r2SCAN+rVV10 run on KTlAg2Se2 [P21/m] finished: volume = 24.2 Å³ per atom
r2SCAN+U+rVV10 run on cadmium manganite [I4₁/amd, tetragonal] finished: volume = 11.9 Å³ per atom
r²SCAN run on CuRh2O6 [Pnnm], no spin finished: volume = 10.0 Å³ per atom
r²SCAN run on Ba₃MnSe₄ [I4̄3m, cubic] finished: volume = 30.2 Å³ per atom
r²SCAN run on AlIrS₃ [R3c, rhombohedral] finished: volume = 16.8 Å³ per atom
GGA-PBE run on AgS4 [C2] finished: volume = 29.4 Å³ per atom
HSE06+D3 run on bismuth telluroiodide [P6₃mc, hexagonal] finished: volume = 35.6 Å³ per atom
r²SCAN run on Y₄Pt₃Hg [Pm, monoclinic] finished: volume = 23.0 Å³ per atom
GGA-PBE run on Cs5Pr3Te7 [P2/m] finished: volume = 47.6 Å³ per atom
r2SCAN+U run on BaCo₂TaO₆ [P1, triclinic] finished: volume = 14.9 Å³ per atom
r2SCAN+rVV10 run on Mg₇Zr₃As₄Se₆ [R3̄m, rhombohedral], spin-restricted finished: volume = 20.3 Å³ per atom
r²SCAN run on PdCrO₄ [Cmmm, orthorhombic] finished: volume = 10.0 Å³ per atom
r²SCAN run on TiIrP [F-43m] finished: volume = 16.0 Å³ per atom
r²SCAN run on Na₂MnAlH₆ [Fm3̄m, cubic], spin-restricted finished: volume = 8.4 Å³ per atom
r2SCAN+D4 run on AgBiP2Se6 [R-3] finished: volume = 25.9 Å³ per atom [experimental value: volume = 25.30 Å³/atom (293 K, diffraction)]
GGA-PBE run on DyOCl [P4/nmm] finished: volume = 17.2 Å³ per atom
r2SCAN+rVV10 run on shandite-type Ni₃Tl₂S₂ finished: volume = 16.8 Å³ per atom
r2SCAN+rVV10 run on LiPbF₃ [P4mm, tetragonal] finished: volume = 11.8 Å³ per atom
r²SCAN run on CoNiP [F4̄3m, cubic] finished: volume = 11.5 Å³ per atom
r²SCAN run on cesium hexafluorozirconate [P3̄m1, trigonal] finished: volume = 19.6 Å³ per atom [experimental value: volume = 19.81 Å³/atom (diffraction)]
GGA-PBE run on Ti₃MoSn₂B₄ [P6̄m2, hexagonal] finished: volume = 12.9 Å³ per atom
r²SCAN run on SmCd₄In [F4̄3m, cubic] finished: volume = 24.2 Å³ per atom
r²SCAN run on silver bromide [P6₃/mmc, hexagonal] finished: volume = 28.8 Å³ per atom [experimental value: AgBr (Fm-3m): volume = 24.07 Å³/atom (diffraction)]
r²SCAN run on LuHfHO₃ [R3m, rhombohedral] finished: volume = 11.1 Å³ per atom
GGA-PBE run on Cr₃O₂F₄ [P4₂/mnm, tetragonal] finished: volume = 11.3 Å³ per atom
r²SCAN run on SnBi2 [R-3m] finished: volume = 38.2 Å³ per atom
r²SCAN run on Sc₂Ni₃Be₁₄ [R3̄m, rhombohedral] finished: volume = 9.9 Å³ per atom
HSE run on ordered Mg₁.₅Zn₁.₅N₂ [Pmc2₁, orthorhombic] finished: volume = 12.0 Å³ per atom
r2SCAN+U run on CeMgF₆ [P4₂/m, tetragonal] finished: volume = 12.4 Å³ per atom
GGA-PBE run on LiBaVS₄ [P4/nbm, tetragonal] finished: volume = 27.7 Å³ per atom
r2SCAN+rVV10 run on AgAl₂Cl₇ [C2, monoclinic] finished: volume = 25.8 Å³ per atom
r²SCAN run on Ti2ReIr [Fm-3m] finished: volume = 14.8 Å³ per atom